1. MoAl5 (P6322): r2SCAN volume 15.1 Å³/atom; vs measured: volume 15.43 Å³/atom (diffraction)
2. TaMoS4 (No. 51): r2SCAN, from the optical spectrum plasma energy of the free electrons 2.01 eV
3. lanthanum calcium borate (CaLa2B10O19) (No. 5): r2SCAN volume 10.3 Å³/atom; vs measured: volume 10.33 Å³/atom (diffraction)
4. CuZr2Te4 (No. 227): r2SCAN, from the Fermi surface mean plasma frequency 2.70 eV